{"formula": "WMo2AlN4", "sg": "No. 8", "case": "+2.25% biaxial strain in the (001) plane, other dimensions held", "xc": "MACE-MPA-0 (machine-learned potential)", "ΔE vs. the undeformed cell [meV atom⁻¹]": 13.16, "average in-plane normal stress (+ tensile, − compressive) [GPa]": 7.268}
{"formula": "ordered NbS0.75Te1.25", "sg": "No. 6", "xc": "vdW-DF-cx", "enthalpy of formation [eV/atom]": -0.71}
{"formula": "rocksalt zirconium mononitride", "sg": "No. 225", "xc": "PW91", "mean density of states in a window of roughly ±0.2 eV centred on EF [states/eV per atom]": 0.339, "mean Fermi velocity ⟨vF⟩ [10⁵ m/s]": 10.06, "polycrystalline shear modulus in the Voigt-Reuss-Hill approximation [GPa]": 151.4, "E_VRH [GPa]": 378.3, "C11 [GPa]": 534.9, "C12 [GPa]": 110.0, "expt.": "shear modulus 160 GPa, Young's modulus 510 GPa (fcc), C11 471 GPa (rock salt), C12 88 GPa (rock salt)"}
{"formula": "Zn5S2Se2Te", "sg": "I-4m2", "xc": "PBE+D3(BJ)", "atomic volume [Å³/atom]": 22.5}
{"formula": "rhombohedral LaNiO3", "xc": "HSEsol", "calculated band gap [eV]": 0.00, "expt.": "band gap 0 eV (a metal, no gap)"}
{"formula": "NaAsF6", "sg": "Fm-3m", "xc": "DFT-HSE06", "calculated Eg^dir [eV]": 7.847}
{"formula": "GeTaCSn", "sg": "No. 25", "xc": "DFT-PBE", "mean density of states in a window of roughly ±0.2 eV centred on EF [states/eV per atom]": 0.547, "mean Fermi velocity ⟨vF⟩ [10⁵ m/s]": 4.709}
{"formula": "K3TaNb2O9", "sg": "No. 8", "case": "+1% biaxial strain in the (001) plane", "xc": "DFT-PBE", "remark": "doubtful", "direction-averaged hole mass mh (harmonic mean) [m₀]": 1.612}
{"formula": "Co4AgCu3", "sg": "No. 139", "xc": "revPBE", "mean density of states in a window of roughly ±0.2 eV centred on EF [states/eV per atom]": 0.946, "spin polarization near the Fermi level [%]": -69.06, "maximum site-projected spin moment [μ_B]": 1.776}
{"formula": "MoSeO4", "sg": "P2/m", "case": "at 7.5 GPa", "xc": "DFT-PBEsol", "magnetization M [μB/atom]": 0.00}
{"formula": "GaAl2N3", "sg": "Cm", "case": "+2.4% biaxial strain in the (001) plane", "xc": "CHGNet 0.3.0 (machine-learned potential)", "atomic volume [Å³/atom]": 11.2}
{"formula": "Hg3S2Se", "sg": "No. 9", "xc": "revPBE", "total-energy difference E − E(ordered Imm2) [meV atom⁻¹]": -0.207}
{"formula": "LaLuO3 (lanthanum lutetium oxide)", "sg": "No. 156", "case": "-1.6% uniaxial strain along [0001]", "xc": "DFT-PBE", "atomic volume [Å³/atom]": 14.6}
{"formula": "ordered Cd0.5Zn0.5Te", "sg": "No. 115", "case": "+0.8% uniaxial strain along [001]", "xc": "PET-MAD-S 1.6 (machine-learned potential)", "ΔE vs. the undeformed cell [meV atom⁻¹]": 0.237, "uniaxial stress (+ tensile, − compressive) [GPa]": 0.292}
{"formula": "Zn3PBi", "sg": "No. 25", "case": "+0.8% biaxial strain in the (001) plane", "xc": "WC", "atomic volume [Å³/atom]": 21.9}
{"formula": "In2GaAlO6", "sg": "No. 8", "case": "+1.6% uniaxial strain along [010], other dimensions held", "xc": "DFT-PBE", "remark": "doubtful", "direction-averaged hole mass mh (harmonic mean) [m₀]": 4.707}
{"formula": "ReSTe", "sg": "No. 160", "xc": "optB88-vdW", "bulk modulus K [GPa]": 46}
{"formula": "fcc copper", "xc": "PBE+D3(BJ)", "atomic volume [Å³/atom]": 11.4, "expt.": "volume 11.81 Å³/atom (diffraction)"}
{"formula": "CuAu-ordered In0.5Ga0.5Sb", "xc": "DFT-PBE", "atomic volume [Å³/atom]": 33.7}
{"formula": "Pb2Cd3S4Se", "sg": "Imm2", "case": "+0.75% biaxial strain in the (001) plane", "xc": "PET-MAD-S 1.6+D3(BJ) (machine-learned potential)", "ΔE vs. the undeformed cell [meV atom⁻¹]": 0.275, "average in-plane normal stress (+ tensile, − compressive) [GPa]": 0.197}
{"formula": "B1 lead(II) telluride", "case": "+1% biaxial strain in the (001) plane", "xc": "DFT-PBEsol", "wavenumber of the lowest-lying optical phonon at the Brillouin zone centre (negative if imaginary) [1/cm]": 30.42}
{"formula": "InSc2AlN4", "sg": "No. 115", "case": "-1.5% uniaxial strain along [100]", "xc": "GLLB-SC", "calculated Eg^dir [eV]": 3.104}
{"formula": "CdBe2N2", "sg": "P-3m1", "case": "on the lattice of MgBe2N2", "xc": "HSE06@PBE", "calculated Eg^dir [eV]": 5.263}
{"formula": "tetragonal lead titanium oxide", "sg": "No. 99", "case": "+1.6% uniaxial strain along [001]", "xc": "DFT-PBE", "lattice parameter a [Å]": 3.831, "lattice parameter c [Å]": 4.837, "ρ_calc [g/cm^3]": 7.090, "mean nearest-neighbour (NN) spacing [Å]": 1.992, "smallest first-neighbour distance of titanium [Å]": 1.746, "maximum first-shell bond length around titanium [Å]": 1.746, "expt.": "unstrained PbTiO3 (tetragonal perovskite, P4mm): a = 3.89, c = 4.13 Å (300 K, diffraction); unstrained PbTiO3 (tetragonal, P4mm): density 7.94 g/cm³ (calculated from crystal structure)"}